DFT results

Crystal; Symmetry; Case; Functional; Result; experiment
Ca3Ag4Pb2; P-6m2, No. 187; -; DFT (r2SCAN); mean atomic volume 24.9 A^3/atom; -
Hg4O2BrF; P-1; -; r2SCAN+rVV10; total magnetic moment per atom 0.00 μB/atom; -
NaSrBi; P-62m; -; hybrid DFT (HSE06); computed band-gap energy 0.79 eV; -
AgNiMoF6; R3, No. 146; -; r2SCAN+U; "calculated density 4.99 g/cm³; E_compound − E_competing phases 42 meV/atom"; -
NaRh6Ge4; P-6m2, No. 187; -; DFT (PBEsol); mean atomic volume 15.1 A^3/atom; -
LaScSe3; Pnma, No. 62; -; r2SCANh; mean atomic volume 25.9 A^3/atom; -
YBS3; Pna21, No. 33; -; DD-RSH-CAM with spin-orbit coupling; computed band-gap energy 3.69 eV; -
CoScS; Pnma, No. 62; -; DFT (r2SCAN); total magnetic moment per atom 0.00 μB/atom; -
CdCoTc2O6; R3, No. 146; -; hybrid DFT (HSE06); Eg^HSE06 2.68 eV; -
CaEu2H6; P-62m, No. 189; -; hybrid DFT (HSE06); total magnetic moment per atom 1.56 μB/atom; -
NiPdH; P4/mmm, No. 123; -; RPBE; "potential of zero charge 0.24 V; double layer's capacitance 14.8 μF/cm²"; -
LaO2; Fm-3m, No. 225; -; DFT (PBE); mean atomic volume 16.0 A^3/atom; -
Bi3GaTe3Cl6; P31m; no spin; r2SCAN+D4; calculated density 4.82 g/cm³; -
CdF2; R-3m, No. 166; -; hybrid DFT (HSE06); computed band-gap energy 4.97 eV; CdF2 (Fm-3m): band gap = 7.8 eV (an indirect gap, at an unstated temperature)
BiMn5Te8; P3m1; -; hybrid DFT (HSE06); computed min. direct gap 1.01 eV; -
molysite (FeCl3); -; -; r2SCAN+U+rVV10; computed Eg (freestanding monolayer) 2.17 eV; -